Computed values

According to AFQMC on cohesion (against r2SCAN+rVV10), BaI3K (R3c, rhombohedral) has a change in cohesive energy on going from DFT to auxiliary-field QMC of -0.06 eV atom⁻¹.
Experiment gives Ir2Y (Fd-3m) a formation enthalpy of -178.2 kJ/mol (powder, direct synthesis calorimetry at 1473 K). At the DFT-PBEsol level, C15 Ir2Y (Fd-3m, cubic) shows a formation energy per atom of -0.79 eV atom⁻¹.
According to DFT (r2SCAN), La2Pt (P4/mmm, tetragonal) (remark: the magnetic order is undecided) has a magnetization M of 0.06 μB per atom.
According to BEEF-vdW against the same mixture relaxed again, AlHo4S2 (Cmcm, orthorhombic) (compare: mixture) has a BEEF-vdW decomposition energy ΔEd (compound minus competing-phase mixture) of 18 meV/atom.